First-principles data

Crystal	Symmetry	Functional	Remark	Result	measured
Cd2P2O7	C2/m	DFT (PBEsol)	-	hole mass (harmonic mean over directions) 1.424 m_e; shear modulus (Hill average) 41.54 GPa; Young's modulus (Hill average) 111.3 GPa; Poisson's ratio (Hill average) 0.340; longitudinal speed of sound in a polycrystal 5.957 km/s	-
Zr3C2N	P-3m1	DFT (PBEsol)	without LO-TO splitting	top optical phonon 628 cm⁻¹	-
Zr2S3Se	P-3m1	B3LYP	-	computed band gap 1.73 eV	-
LaCrO3	R-3c	WC	not the ground state	energy of formation -2.93 eV per atom	LaCrO3 (Pnma): formation enthalpy -1536 kJ/mol (298.15 K, from solid-state cell emf measured at 875-1175 K)
LaAu4In2	I4/mmm	PET-MAD-S 1.6 (machine-learned potential)	-	bulk modulus 90 GPa	-
ScAgSe2	R3m	DFT (PBEsol)	without LO-TO splitting	top optical phonon 278 cm⁻¹	-
K2Na2STe	P4mm	PET-OMat-S (machine-learned potential)	-	elastic constant C44 10.26 GPa; Poisson's ratio (Hill average) 0.263; longitudinal speed of sound in a polycrystal 3.637 km/s; transverse speed of sound in a polycrystal 2.062 km/s; elastic Debye temperature 216.9 K	-
K2YBiSe4	P2/m	r2SCAN+D3(BJ)-ATM	-	mean electron mass 0.36 electron masses	-
LiInRuH6	P312	DFT (PBEsol)	-	bulk modulus 48 GPa	-
SrCaZn	P4/nmm	HSEsol	-	density of states within about 0.2 eV of the Fermi level 0.883 states/eV per atom	-
BiNbO4	Cmc21	hybrid DFT (HSE06)	-	volume 14.0 Å³ per atom	BiNbO4 (P-1): volume 13.55 Å³/atom (diffraction)
Y2ScAlO6	R-3	DFT (r2SCAN)	-	energy of formation -3.69 eV per atom	-